Calculated properties

[PBE] Sn₂GePb₅ (Pmm2), +3% isotropic strain within the (001) plane: average volume per atom = 40.5 Å^3/atom
[PET-MAD-S 1.6 (machine-learned potential)] CdSnS2 (I4/mcm): average volume per atom = 31.6 Å^3/atom
[PBE+D3] trigonal antimony triiodide: average volume per atom = 40.1 Å^3/atom; vs experiment: volume 42.20 Å³/atom (diffraction)
[PW91] half-Heusler NiTiSb: average volume per atom = 17.7 Å^3/atom; vs experiment: volume 16.92 Å³/atom (diffraction)
[GFN1-xTB (tight binding)] Si₅CGe₄ (I-4m2), -1% isotropic strain within the (001) plane: average volume per atom = 19.9 Å^3/atom
[GFN1-xTB (tight binding)] CSi₇ (R3m): average volume per atom = 19.3 Å^3/atom
[PBE] CeNi4Ge (Cmmm): average volume per atom = 14.4 Å^3/atom
[CHGNet 0.3.0+D3(BJ) (machine-learned potential)] BaSrTi₂O₆ (BST50) (P4/mmm), +1.5% isotropic strain within the (001) plane: average volume per atom = 12.7 Å^3/atom
[PBE] HfSi₂O₆ (C222): average volume per atom = 17.2 Å^3/atom
[MACE-MPA-0 (machine-learned potential)] BaCoO₂ (P3₁21): average volume per atom = 17.4 Å^3/atom; vs experiment: volume 16.62 Å³/atom (diffraction)
[PBE] WPtGe (P-62m): average volume per atom = 15.7 Å^3/atom
[LDA] Ba2TiMnO6 (P4/mmm) (remark: not the ground state): average volume per atom = 11.9 Å^3/atom
[PBEsol] GaInNAs (P3m1): average volume per atom = 18.9 Å^3/atom
[PBEsol] HgZnSSe (R3m), at 2 GPa: average volume per atom = 23.1 Å^3/atom
[MACE-MPA-0 (machine-learned potential)] chalcostibite-type copper antimony diselenide, +1.5% isotropic strain within the (001) plane: average volume per atom = 24.8 Å^3/atom
[revPBE+D3(BJ)] LiBiO₂ (R-3m): average volume per atom = 13.1 Å^3/atom; vs experiment: LiBiO2 (Ibam): volume 14.51 Å³/atom (diffraction)
[PBEsol] InGa2AlP4 (Cm): average volume per atom = 21.4 Å^3/atom
[PBE] Zr₂InS₃ (P-3m1): average volume per atom = 22.1 Å^3/atom
[PET-OMAD-S (machine-learned potential)] TaRe (P4/nmm): average volume per atom = 16.0 Å^3/atom
[CHGNet 0.3.0+D3(BJ) (machine-learned potential)] InSe (R3m): average volume per atom = 29.1 Å^3/atom
[PBEsol] BaSrMg₄ (P6₃mc): average volume per atom = 31.4 Å^3/atom
[CHGNet 0.3.0+D3(BJ) (machine-learned potential)] MnO2 (Fd-3m), -2.25% biaxial strain in the (001) plane: average volume per atom = 11.2 Å^3/atom; vs experiment: unstrained MnO2 (P42/mnm): volume 9.26 Å³/atom (diffraction)
[optB88-vdW] HfSnSe4 (P2/m): average volume per atom = 26.9 Å^3/atom
[PBE] AuBr (I41/amd): average volume per atom = 32.6 Å^3/atom; vs experiment: volume 27.85 Å³/atom (diffraction)
[rigid-ion Morse (force field)] SiGe3O8 (Cmmm): average volume per atom = 9.1 Å^3/atom
[PBE] half-Heusler yttrium platinum antimonide: average volume per atom = 24.1 Å^3/atom; vs experiment: volume 23.05 Å³/atom (diffraction)
[PET-MAD-S 1.6 (machine-learned potential)] GeSi₂O₆ (C2), ε_[100] = -2%, uniaxial: average volume per atom = 12.8 Å^3/atom
[PBE] Pb₂SnTiO₆ (Pmm2): average volume per atom = 13.8 Å^3/atom
[LDA] rock-salt GeS (Fm-3m): average volume per atom = 18.5 Å^3/atom; vs experiment: GeS (Pnma): volume 20.54 Å³/atom (diffraction)
[PBE] LaGe₂TaO₈ (I-4m2): average volume per atom = 13.0 Å^3/atom
[PBE] purple plague (Al₂Au): average volume per atom = 18.5 Å^3/atom; vs experiment: volume 18.00 Å³/atom (diffraction)
[PBE] LaY₃Al₈ (P-4m2): average volume per atom = 20.9 Å^3/atom